KTi4GeO2Te2 (Amm2) was studied in r2SCAN meta-GGA, where its mass per unit volume equals 4.82 g cm⁻³, its E_hull (compound itself excluded from the hull) equals 67 meV/atom, its cohesive energy equals 5.02 eV per atom and its density of states at the Fermi energy equals 0.39 per eV per atom.
Within r2SCAN+rVV10, CdIn4As4Te (C2/m) is found to have a ΔH_f of -0.30 eV per atom.
Within r2SCAN meta-GGA, Co2WGa (Fm-3m) is found to have a volume of 12.6 Å3/atom.
Within HSE06 hybrid DFT, PbW2O8 (P2_13) is found to have a computed smallest direct gap of 4.07 eV.
When Zr3N4 (I-43d) is measured, the volume is 10.94 Å³/atom (diffraction). Zr3N4 (I4132) was studied in r2SCAN meta-GGA, where its volume equals 13.6 Å3/atom.
ZnReO3F3 (Pmn2_1) was studied in r2SCAN+rVV10, where its ΔH_f equals -2.15 eV per atom.
Within the study of doping limits (r2SCAN+rVV10, against HSE06's band edges), MgInAlTe4 (I-4) is found to have a lowest Fermi level attainable by p-type doping, referenced to the VBM of 0.80 eV, an upper limit of the Fermi level under n-type doping, measured down from the CBM of 0.48 eV and a min(n-type doping limit below CBM, p-type doping limit above VBM) of 0.48 eV.
Pt8Ag14F (P2/m) was studied in r2SCAN meta-GGA, where its total magnetic moment per atom equals 0.00 μB/atom.
Within r2SCAN meta-GGA, NbMo3Co4Si4 (P1) is found to have a bulk modulus B of 267 GPa.
Li2CaTiO4 (I-42m) was studied in r2SCAN+U, where its ΔH_f equals -2.95 eV per atom.
Within r2SCAN meta-GGA, Heusler LiNi2Ge (NM calculation) is found to have a bulk modulus B of 148 GPa.
MgHfN2 (R-3m) was studied in HSE06 hybrid DFT, where its computed smallest direct gap equals 3.46 eV.
Ba2Pd3PtTl2In2(11-2) surface (Pm) was studied in r2SCAN meta-GGA, where its surface energy equals 0.69 J m⁻².
SnBr2F2 (I4/mmm) was studied in rev-vdW-DF2, where its ΔH_f equals -1.55 eV per atom.
Ag31Cu(SO4)8Te8 (P1) was studied in r2SCANh, where its computed SOC-corrected band gap equals 1.64 eV, its mass per unit volume equals 6.48 g cm⁻³ and its E_hull (compound itself excluded from the hull) equals 5 meV/atom.
Within r2SCAN meta-GGA, Hf3Cu4Sn4 (Cm) is found to have a total magnetic moment per atom of 0.00 μB/atom.
ordered Ge0.75Si0.25 (P-4m2) was studied in r2SCAN meta-GGA, where its G-modulus equals 60 GPa and its modulus of elasticity in tension equals 142 GPa.
Mg13Zn7Sb4O28F4(100) surface (I-42m) was studied in r2SCAN meta-GGA, where its surface energy equals 1.39 J m⁻².
Ba6PdGe14Si9O54 (P3) was studied in r2SCAN meta-GGA, where its mass per unit volume equals 4.43 g cm⁻³, its E_hull (compound itself excluded from the hull) equals 19 meV/atom and its cohesive energy equals 5.55 eV per atom.
ZrNbFe3Rh (P-6m2) was studied in r2SCAN meta-GGA, where its maximum local magnetic moment equals 2.70 μB, its saturation magnetic polarisation J_s equals 0.02 T, its absolute spin polarisation at the Fermi level equals 5 % and its E(lowest non-FM order) − E(FM) equals -52.7 meV per magnetic atom.
Measurements on ZnCr2O4 (Fd-3m) find a density of 5.29 g/cm³ (298 K). Within r2SCAN meta-GGA, spinel zinc chromite is found to have a mass per unit volume of 5.39 g cm⁻³, an E_hull (compound itself excluded from the hull) of -58 meV/atom and a cohesive energy of 5.11 eV per atom.
Within r2SCAN meta-GGA, Ca4GaGe (P4/mmm) is found to have a mass per unit volume of 2.64 g cm⁻³, an E_hull (compound itself excluded from the hull) of 76 meV/atom, a cohesive energy of 3.00 eV per atom and a density of states at the Fermi energy of 0.45 per eV per atom.
Cs3ZnBr5 (I4/mcm) was studied in r2SCAN meta-GGA, where its bulk modulus B equals 12 GPa.
The (0001) surface of Zr2CS2 (P-3m1) was studied in r2SCAN meta-GGA, where its vacuum work function equals 6.36 eV.
CaHf2SnS6(001) surface (C2/m) was studied in r2SCAN+rVV10, where its ionization energy equals 5.48 eV.
PbLaBi4OSe8 (Cm) was studied in r2SCAN+rVV10, where its mass per unit volume equals 7.32 g cm⁻³, its E_hull (compound itself excluded from the hull) equals 117 meV/atom, its cohesive energy equals 3.63 eV per atom and its density of states at the Fermi energy equals 0.31 per eV per atom.
Within HSE06 hybrid DFT, calcium-ferrite-type CaGa2O4 is found to have a computed band-gap energy of 5.08 eV.
DyPaO4(111) surface (I4_1/amd) was studied in r2SCAN meta-GGA, where its surface energy equals 1.15 J m⁻².
CaZn11 (I4_1/amd) was studied in r2SCAN meta-GGA, where its ΔH_f equals -0.20 eV per atom.
Within r2SCAN meta-GGA, Sc4SiTe3 (P2/c) is found to have a volume of 24.4 Å3/atom.
Within r2SCAN meta-GGA, TlAg16Ga7B8O32(101) surface (I-4) is found to have a surface energy of 0.90 J m⁻².
Within r2SCAN+U, from the elastic constants, GeMo31O47N (P1) is found to have a longitudinal sound velocity v_l (polycrystalline average) of 6.49 km/s, a v_t (polycrystal) of 3.05 km/s and a Debye temperature (T_D) derived from the elastic tensor of 433 K.